crystal & symmetry & case & theory & remark & result & measured \\
\hline
Ho3NTe3 & P2_1/c, no. 14 & gap: HSE06, wavelength: 193, period: 100, width: 30, height: 150 & an index that was given by hand & with an index that was given by hand & wire-grid extinction ratio at 193 nm 20.6 dB; wire-grid transmittance at 193 nm 28 %; film's refractive index n at 193 nm 1.66; film's extinction coefficient k at 193 nm 1.81 & - \\
STm & Fm-3m, no. 225 & - & linear response in r2SCAN & - & electron-phonon coupling λ 0.75 & - \\
SrErAl3SiO3N4 & P63mc & (11-20) surface & r²SCAN & 4f levels left out & ionization potential 5.3 eV & - \\
Hf2InP & P6_3/mmc, no. 194 & - & r2SCAN+rVV10 & - & formation energy -0.9 eV per atom & - \\
12R-Ba4O12Ru3Zr & - & - & r²SCAN & the magnetic order is undecided & net magnetic moment 0.0 μB per atom & - \\
Cu7O19V6 & P-1, no. 2 & - & Boltzmann equation in r2SCAN+U & without scattering by spins & ratio of the lattice thermal conductivity in r2SCAN+U at 300 K in the best direction to that in the worst 1.42; lattice thermal conductivity in r2SCAN+U at 300 K in the worst direction 1.78 W/(m K); mean lattice thermal conductivity at 300 K by the Boltzmann equation in r2SCAN+U 2.08 W/(m K) & - \\
Mn5O8 & C2/m & - & r2SCAN, with HSE06's ε∞ & - & static dielectric constant 15 & - \\
cubic O3Tl2 & - & non-spin-polarized & r2SCANh & - & volume 15 Å³ per atom & O3Tl2 (Ia-3): volume = 14.65 Å³/atom (diffraction) \\
Al8Cu4Tb & I4/mmm, no. 139 & - & r²SCAN & - & shear modulus 75 GPa; Young's modulus 184 GPa & - \\
simple cubic BaBiO3 & - & - & r²SCAN & - & least plasma energy over polarisations 4.06 eV; ratio of the second-greatest to the greatest of the three principal plasma energies 1; share of sunlight that a flat surface absorbs 51 %; transmittance of daylight through a film 10 nm thick 96 %; plasmonic quality −ε1/ε2 at 633 nm 0.00; reflectance at 633 nm 0.00 % & - \\
MgB9N & R-3m & - & r²SCAN & - & volume 8 Å³ per atom & volume = 7.96 Å³/atom (293 K, diffraction) \\
Mg3Ni2Tb2 & Cmmm, no. 65 & - & r2SCAN with the coupling to phonons & - & Sommerfeld coefficient γ in r2SCAN, with any correction for spin-orbit coupling 14.33 mJ/(mol K²) & - \\
Co3CuN & Pm-3m, no. 221 & (111)-oriented surface & r²SCAN & - & work function 5.3 eV & - \\
Ti3NbAl2C2 & P3m1 & - & r²SCAN & - & resistivity at 300 K of a square wire 8 nm wide in r2SCAN, with any correction for spin-orbit coupling 29.5 μΩ cm; Drude lifetime of the electrons at 300 K in r2SCAN, with any correction for spin-orbit coupling 24.2 fs; phonon-limited resistivity at 77 K by Ziman's formula in r2SCAN, with any correction for spin-orbit coupling 1.39 μΩ cm; plasma energy in r2SCAN, with any correction for spin-orbit coupling 3.16 eV; rise of the phonon-limited resistivity with temperature at 300 K 0.437 % per K; ratio of the highest to the lowest resistivity by direction in r2SCAN, with any correction for spin-orbit coupling 3.38 & - \\
InScZr2 & I4/mmm, no. 139 & - & r2SCAN+rVV10 & - & shear modulus 47 GPa; Young's modulus 120 GPa & - \\
Al3Hf3N & Fd-3m, no. 227 & - & Boltzmann equation in r2SCAN & - & share of the lattice thermal conductivity that is tunnelling between modes at 300 K by the Boltzmann equation in r2SCAN 3.02 %; mean width of the phonons, as a share of their frequency, at 300 K by the Boltzmann equation in r2SCAN 0.61 % & - \\
In5Mg6Sr3 & Immm, no. 71 & - & linear response in r2SCAN & - & electron-phonon coupling λ 0.57 & - \\
Ba2MnO6Te & Fm-3m, no. 225 & - & r2SCAN+U & - & density 6.58 g/cm³; energy above competing phases -52 meV/atom & - \\
wolframite-type MgMoO4 & - & - & r²SCAN & - & net magnetic moment 0.0 μB per atom & - \\
Sr2Ag5ScS6 & C2/m & - & r²SCAN & - & density 5.26 g/cm³; energy above competing phases 20 meV/atom; cohesive energy 3.99 eV/atom & - \\
ScNi2Si3 & I4/mmm & - & PBEsol & - & density 4.92 g/cm³; energy above competing phases 24 meV/atom; states at Fermi level 0.50 per eV per atom & - \\
Sr3MoO6 & R-3 & - & a calculation of effective masses (r2SCAN on HSE06's structure, without spin-orbit coupling) & - & distance from the electrons' edge to the other spin's 0.00 eV; electrons' distance to the next band at their edge 0.20 eV; holes' least distance to the next band, among the states near their edge 0.00 eV; hole mass in the lightest direction 5.41 mₑ; hole mass in the heaviest direction 7.72 mₑ; distance from the holes' edge to the other spin's 0.00 eV & - \\
LaO2Rb & R-3m, no. 166 & - & r²SCAN & - & lattice thermal conductivity in its best direction at 300 K by the Boltzmann equation in r2SCAN 5.45 W/(m K) & - \\
CuNi9Ta2 & P4/mmm, no. 123 & - & r²SCAN & - & shear modulus 100 GPa; Young's modulus 261 GPa & - \\